trigonal NdLa2O4 (P3m1, trigonal) by r²SCAN => volume 20 Å³ per atom
rhombohedral CaZr(BO3)2 (calcium zirconium borate) (R-3, rhombohedral) by r²SCAN => volume 11 Å³ per atom
rhombohedral WO3 (tungsten trioxide) (R3c, rhombohedral) by r²SCAN+U => volume 13 Å³ per atom [measured: WO3 (P21/c): volume = 13.24 Å³/atom (diffraction)]
monoclinic Cd5Mg2Sb2Te4 (C2/c, monoclinic) by r²SCAN+rVV10 => volume 32 Å³ per atom
trigonal CuCo2Te (P-3m1, trigonal) by r²SCAN => volume 17 Å³ per atom
L21 ZnNi2Ge by r²SCAN => volume 12 Å³ per atom
tetragonal Al16HgNi31Hf16 (I-4m2, tetragonal) by LDA => volume 13 Å³ per atom
tetragonal Ga3Nb (I4/mmm, tetragonal) by r²SCAN+rVV10 => volume 16 Å³ per atom [measured: volume = 15.65 Å³/atom (293 K, diffraction)]
monoclinic Al3H4F5 (C2/c, monoclinic) by r²SCAN => volume 10 Å³ per atom
trigonal AlAg2O2 (P-3m1, trigonal) by r²SCAN => volume 12 Å³ per atom
Al3RuO6 (C2) by r²SCAN => volume 9 Å³ per atom
Ta20C19 (C2/m) by r²SCAN => volume 11 Å³ per atom
monoclinic CuLiO2 (C2/m, monoclinic) by r²SCAN => volume 9 Å³ per atom
tetragonal Zn3Au2Rh2 (I4/mmm, tetragonal) by r²SCAN => volume 15 Å³ per atom
orthorhombic FeHfP (Pnma, orthorhombic) by r²SCAN => volume 14 Å³ per atom
trigonal Tb18Pb8I18Cl (P-3m1, trigonal) by r²SCAN+rVV10 => volume 35 Å³ per atom
trigonal MgTa2O6 (magnesium tantalate) (P321, trigonal) by r²SCAN => volume 12 Å³ per atom [measured: MgTa2O6 (P42/mnm): volume = 11.38 Å³/atom (diffraction)]
Tl7ReP8O16F16 (C2/m) by r²SCAN+rVV10 => volume 16 Å³ per atom
tetragonal VO(AsO4) (vanadyl arsenate) (P4/nmm, tetragonal) by r²SCAN+rVV10 => volume 12 Å³ per atom [measured: VO(AsO4) (P21/c): volume = 11.92 Å³/atom (298 K, diffraction)]
triclinic Sn23Sr7Sb2O32 (P1, triclinic) by r²SCAN => volume 19 Å³ per atom
RhBO3 (R-3c) by r²SCAN => volume 9 Å³ per atom
monoclinic Zr3Sc7Cs3S15 (Cm, monoclinic) by r²SCAN => volume 24 Å³ per atom
ZnBeF4 (I41/a) by r²SCAN => volume 9 Å³ per atom
rhombohedral InLaSe2 (R-3m, rhombohedral) by r²SCAN+rVV10 => volume 31 Å³ per atom
Ga18Al17Ge2As35 (P1) by r²SCAN => volume 23 Å³ per atom
rhombohedral WTi19Li9Na2B48 (R3m, rhombohedral) by r²SCAN => volume 10 Å³ per atom
monoclinic NbKTe2 (P2_1/m, monoclinic) by r²SCAN+rVV10 => volume 28 Å³ per atom
Ti30WMo6N39 (C2/m) by r²SCAN => volume 10 Å³ per atom
rhombohedral RhNi3Te8 (R-3, rhombohedral) by r²SCAN => volume 23 Å³ per atom
Pb2HfO4 (I4/mmm) by r²SCAN => volume 17 Å³ per atom
orthorhombic TcLa15O16Se4S8 (Pmm2, orthorhombic) by r²SCAN => volume 20 Å³ per atom
monoclinic ordered Zr2W1.5Mo1.5Re (C2/m, monoclinic) by r²SCAN => volume 18 Å³ per atom